First-principles data

[r²SCAN] TiMo3 in P21/m, (010) surface, 8.8 Å film: work function φ = 4.52 eV
[r2SCAN+SOC] TiSi2 in P3212, Bi substituting for Si, 1 in 18: electronic DOS in a window of about ±0.4 eV centered on the Fermi energy = 0.369 states/eV per atom
[LDA] MoSi2-type Ti2Pd in I4/mmm, Re substituting for Ti, 1 in 18 (remark: doubtful: it includes the strain energy of another functional's geometry): substitution energy = 1.02 eV
[TM] cubic strontium titanium oxide, W_Ti defect, 1 in 8 (remark: doubtful: the moment doesn't fit the electron count, so bands are partly filled on this k-mesh): cell spin magnetic moment = 1.148 μ_B, maximum local spin moment = 0.310 μ_B
[MACE-MPA-0 (machine-learned potential)] BaMnCoP2 in I-4m2: Hill shear modulus = 46.51 GPa, Hill-averaged Young's modulus = 117.6 GPa, single-crystal elastic constant C11 = 167.9 GPa, single-crystal elastic constant C12 = 43.44 GPa, single-crystal elastic constant C13 = 61.85 GPa, single-crystal elastic constant C33 = 96.08 GPa
[HSE06] Li2MgTiO4 in I-4m2, (1 0 0) slab, 8.1 Å film: electron affinity = 1.88 eV
[r²SCAN] RbNa5As2 in Immm, (0 1 0) slab, 4.5 Å film: surface formation energy = 0.30 J/m²
[r²SCAN] Ge10SiC in Cm, neutral Ge vacancy (site 8 of 10), 36-atom cell: average outward breathing displacement of the defect's nearest neighbours = -0.432 angstrom, maximum atomic displacement in the host lattice = 0.577 angstrom
[HSE06] NbMo5 in C2/m, Hf_Nb defect, 1 in 6: electronic DOS in a window of about ±0.4 eV centered on the Fermi energy = 0.450 states/eV per atom
[HSE06] Ba4SiCl4 in C2/m, Cs_Ba defect (next to 4 Cl and 2 Si), 1 in 12: calculated largest spacing between adjacent energy levels near the Fermi level = 0.534 eV, calculated HOMO-LUMO gap = 0.000 eV
[HSE06] NiAs-type titanium(II) selenide, Cd_Ti defect, 1 in 18: electronic DOS in a window of about ±0.4 eV centered on the Fermi energy = 0.493 states/eV per atom
[BEEF-vdW] WIr5Al4 in P4/mmm (remark: doubtful: it includes the strain energy of another functional's geometry): ΔEf = -0.79 eV/atom
[r²SCAN] Au7GaSn2Sb2 in I4/mmm, Va_Au^0 defect (10-fold site), 24-atom cell: average outward breathing displacement of the defect's nearest neighbours = -0.195 angstrom, maximum atomic displacement in the host lattice = 0.736 angstrom
[r2SCAN+D3(BJ)] Hf2Ta2Te3SSe4 in Cm: calculated VBM–CBM gap = 0.00 eV
[HSE06] cubic trihafnium tetranitride in I-43d, Br_N defect, 1 in 16: calculated largest spacing between adjacent energy levels near the Fermi level = 2.298 eV, calculated HOMO-LUMO gap = 0.000 eV [experiment: undoped Hf3N4 (I-43d): band gap 1.8 eV (at an unstated temperature, by x-ray absorption and emission)]
[MACE-MPA-0 (machine-learned potential)] Mg10LaPd2 in Fmmm, Ba_La defect, 1 in 4: substitution energy = 0.38 eV